When LiCaHfNbO$_{6}$ (F-43m) is calculated with GGA-PBE (remark: doubtful: it includes the strain energy of another functional's geometry), the ΔH$_{f}$ is -2.9 eV atom⁻¹.

We ran GGA-PBE on ordered W$_{0.5}$Mo$_{0.5}$Te$_{2}$ (Pmmn) (remark: doubtful: the k-points may have missed a band edge, or a crossing of bands) and found that its m$_{e}$* is 0.55 m0.

We ran r²SCAN on Pb$_{3}$ZrNb$_{2}$O$_{9}$ (P4/mmm) and found that its density of states within about 0.4 eV of the Fermi energy is 0.292 states/eV per atom.

When Y2ScInN4 (I4/mmm) (+1% biaxial strain in the (110) plane) is calculated with PET-OMAD-S+D3(BJ) (machine-learned potential), the E$_{strain}$ is 2.761 meV atom⁻¹ and the average in-plane stress (tensile positive) is 3.461 GPa.

We ran rev-vdW-DF2 on Ga$_{4}$TeSe$_{2}$S (Cm) and found that its hole effective mass (harmonic mean over directions) is 0.298 m0.

When tetragonal HfO$_{2}$ is calculated with PET-OMAD-S (machine-learned potential), the volume is 11 A^3/atom. Measurements on HfO2 (P21/c) find a volume of 11.53 Å³/atom (diffraction).

We ran revPBE on TlBiSe$_{2}$ (R-3m) (+1% equibiaxial strain in (0001)) and found that its E$_{strain}$ is 1.142 meV atom⁻¹ and its average in-plane stress (tensile positive) is 0.580 GPa.

We ran GGA-PBE on BaCuRuAs$_{2}$ (I-4m2) ((001) in-plane biaxial strain of +1.5%, no out-of-plane cell relaxation) and found that its density of states within about 0.2 eV of the Fermi energy is 0.743 states/eV per atom, its E$_{strain}$ is 4.141 meV atom⁻¹ and its average in-plane stress (tensile positive) is 2.122 GPa.

When BaAl$_{4}$ (I4/mmm) ((001) in-plane biaxial strain of +4.5%, no out-of-plane cell relaxation) is calculated with PBE+D3, the density of states within about 0.2 eV of the Fermi energy is 0.316 states/eV per atom, the E$_{strain}$ is 30.44 meV atom⁻¹ and the average in-plane stress (tensile positive) is 4.120 GPa.

We ran PET-OMat-S (machine-learned potential) on Fe$_{6}$AgSn$_{4}$ (R-3m) and found that its lowest Γ-point phonon frequency excluding acoustic modes (imaginary reported as negative) is -51.50 cm⁻¹.

We ran GGA-PBE on InYAs$_{2}$N$_{4}$ (Pmm2) (same cell size and shape as InYAl$_{2}$N$_{4}$) (remark: doubtful) and found that its density of states within about 0.2 eV of the Fermi energy is 0.151 states/eV per atom.

We ran r²SCAN on ordered Mg$_{0.5}$Zn$_{0.5}$O (R-3m) and found that its volume is 10 A^3/atom.

When Rh2O3(II)-type In$_{2}$O$_{3}$ is calculated with MACE-MPA-0 (machine-learned potential), the compression modulus is 156 GPa. In experiments on In2O3 (Ia-3), the bulk modulus is 184 GPa (powder, synchrotron XRD in diamond anvil cell at room temperature).

We ran GGA-PBE on ZrCu$_{2}$Al (Fm-3m) (same cell size and shape as ZrCu$_{2}$Cd) and found that its compression modulus is 90 GPa.

We ran r²SCAN on TaWSi$_{2}$C$_{4}$ (P3m1) (-1.6% equibiaxial strain in (0001)) and found that its lattice strain Δd/d$_{0}$ of the (0001) planes is 0.920 %.

When As$_{2}$Sb$_{2}$Se$_{3}$Te$_{3}$ (Cm) is calculated with SevenNet-0+D3(BJ) (machine-learned potential) (remark: without LO-TO splitting), the top zone-centre optical mode is 193 cm⁻¹.

We ran GGA-PBE on Ga$_{2}$AlAs$_{2}$Sb (Cm) ([001]–[010] shear strain: +1.5%) (remark: doubtful: the gap is so narrow that the bands may be crossed or inverted) and found that its theoretical minimum direct band gap is 0.110 eV.

We ran GGA-PBEsol on Hg₃SSeTe (P3m1) and found that its shear modulus (VRH average) is 14.08 GPa, its VRH-averaged elastic modulus E is 38.53 GPa, its elastic tensor component C$_{11}$ is 68.34 GPa, its elastic tensor component C$_{12}$ is 42.08 GPa, its elastic tensor component C$_{13}$ is 34.77 GPa and its elastic tensor component C$_{33}$ is 79.77 GPa.

We ran MACE-MPA-0 (machine-learned potential) on Ru$_{4}$Pt$_{2}$NiAl$_{7}$ (P4mm) and found that its lowest Γ-point phonon frequency excluding acoustic modes (imaginary reported as negative) is 48.07 cm⁻¹.

We ran PBE0@PBE on ZnSnO2 (P4mm) and found that its theoretical bandgap is 3.0 eV.

When L12 ScAl$_{3}$ is calculated with DFT-LDA (remark: without LO-TO splitting), the top zone-centre optical mode is 343 cm⁻¹.

When tungsten titanium molybdenum telluride (WTiMo₂Te₈) (Pmm2) (+1.5% axial strain in the [100] direction) is calculated with rev-vdW-DF2, the volume is 26 A^3/atom.

When ordered Ta$_{0.5}$Nb$_{0.5}$C (P-6) (uniaxially strained by +1.5% along [0001]) is calculated with PET-OMat-S (machine-learned potential), the E$_{strain}$ is 4.275 meV atom⁻¹ and the uniaxial stress σ (positive in tension) is 7.305 GPa.

When W2SeTe3 (P3m1) (at 4.5 GPa) is calculated with PET-OMAD-S+D3(BJ) (machine-learned potential), the lowest Γ-point phonon frequency excluding acoustic modes (imaginary reported as negative) is 38.95 cm⁻¹.

We ran PET-OMAD-S (machine-learned potential) on ordered Sn$_{0.1}$Ge$_{0.9}$ (Imm2) and found that its ΔH$_{f}$ is 0.0 eV atom⁻¹.

We ran GGA-PBEsol on Ga$_{3}$Ge (C2/m) and found that its ΔH$_{f}$ is 0.0 eV atom⁻¹.

When Cd3S2Se (P3m1) (-3% biaxial strain in the (10-10) plane) is calculated with GGA-PBEsol, the volume is 25 A^3/atom.

We ran HSE06@PBE on SrAgOF (P4/nmm) and found that its theoretical minimum direct band gap is 1.538 eV.

We ran MEAM (force field) on Co$_{2}$Pd (P-3m1) ((0001) in-plane biaxial strain of +1.5%, no out-of-plane cell relaxation) and found that its E$_{strain}$ is 8.120 meV atom⁻¹ and its average in-plane stress (tensile positive) is 6.665 GPa.

We ran vdW-DF on PbHfN$_{2}$ (P4/nmm) and found that its hole effective mass (harmonic mean over directions) is 0.276 m0.

We ran GGA-PBEsol on Zr5SiN8 (R-3m) and found that its m$_{e}$* is 0.33 m0.

We ran GFN1-xTB (tight binding) on In5P3As2 (R3m) and found that its lowest Γ-point phonon frequency excluding acoustic modes (imaginary reported as negative) is 23.85 cm⁻¹.